Task: estimate the PET-OMat-S+D3(BJ) (machine-learned potential) result for Sr3SSe2 (P-6m2).
Answer: modulus of rigidity (Hill average) 27.42 GPa, E_Hill 68.46 GPa, elastic modulus C11 75.78 GPa, elastic modulus C12 30.02 GPa, elastic modulus C13 25.50 GPa and elastic modulus C33 95.82 GPa

Task: estimate the GGA-PBE result for LuYNi4Si4 (C2/m) (-1.5% biaxial strain in the (001) plane).
Answer: DOS near EF (about ±0.2 eV) 0.607 states/eV per atom, E_strained − E_unstrained 5.698 meV per atom and mean biaxial stress (tension positive) -4.367 GPa

Task: estimate the GW (G0W0@PBE) result for tetragonal ordered AlAs₀.₅Sb₀.₅ (P4̄m2, No. 115) (+3% biaxial strain in the (001) plane).
Answer: computed energy gap 1.1 eV

Task: estimate the WC result for filled skutterudite CaOs₄Sb₁₂ (Im3̄, No. 204) (remark: doubtful).
Answer: DOS near EF (about ±0.4 eV) 0.525 states/eV per atom

Task: estimate the GGA-PBE result for tetragonal Au₄MnO₄ (I4̄2m, No. 121) (+1.5% uniaxial strain along [001]).
Answer: ⟨ε⊥⟩ -0.581 %

Task: estimate the GGA-PBEsol result for FeOsBi2I2 (P2/m) (+3% biaxial strain in the (100) plane, other dimensions held).
Answer: magnetic moment 0.3 μB/atom

Task: estimate the WC result for YScV2O6 (P-3m1) (no spin) (remark: doubtful: it includes the strain energy of another functional's geometry).
Answer: total energy referenced to the ferromagnetically initialised calculation 244.8 meV per V atom

Task: estimate the PET-OMat-S (machine-learned potential) result for tetragonal Cu₂ZnSnSe₄ (CZTSe) (I4̄2m, No. 121) (-3% uniaxial strain along [001]).
Answer: E_strained − E_unstrained 2.582 meV per atom and uniaxial tensile stress (negative in compression) -1.115 GPa

Q: What does PBEsol+D3 give for trigonal CaZn₂As₂ (P3̄m1, No. 164)?
A: The ΔEf is -0.6 eV/atom.

Task: estimate the Stillinger-Weber (force field) result for 4H-ZnS (P63mc) (+1.6% biaxial strain in the (10-10) plane, other dimensions held).
Answer: E_strained − E_unstrained 4.920 meV per atom and mean biaxial stress (tension positive) 2.378 GPa

Q: What does HSE give for a two-dimensional crystal of ScSbSeTe₂ (+1% uniaxial strain along a shortest lattice vector, other dimensions held) (remark: doubtful: the k-points may have missed a band edge, or a crossing of bands)?
A: The IP is 6.3 eV.

Q: What does rVV10 give for tetragonal YNbO₄ (yttrium niobate) (P4̄m2, No. 115) (at 4 GPa)?
A: The computed lowest direct bandgap is 2.168 eV.
In experiments on YNbO4 (monoclinic fergusonite, C2/c) at ambient pressure, the band gap is 4.55 eV (powder, UV-vis diffuse reflectance).

Q: What does GGA-PBEsol give for cubic Mg₂SiO₄ (magnesium orthosilicate) (Fd3̄m, No. 227) (-1% uniaxial strain along [001])?
A: The mean atomic volume is 9 Å³ per atom.
Experiment gives unstrained Mg2SiO4 (Fd-3m) a volume of 9.36 Å³/atom (diffraction).

Q: What does PET-OMAD-S (machine-learned potential) give for orthorhombic Ti₃Nb (Amm2, No. 38)?
A: The energy difference ΔE with respect to the Pm3̄m phase is -49.68 meV per atom.

Q: What does GGA-PBE give for hexagonal RbVCl₃ (P6₃/mmc, No. 194)?
A: The mean atomic volume is 28 Å³ per atom.
In experiments on it, the volume is 25.77 Å³/atom (diffraction).

Q: What does r2SCAN+D3(BJ) give for trigonal ordered WS₀.₇₅Se₁.₂₅ (P3m1, No. 156) (-2% biaxial strain in the (0001) plane)?
A: The (0001) out-of-plane strain is 0.821 %.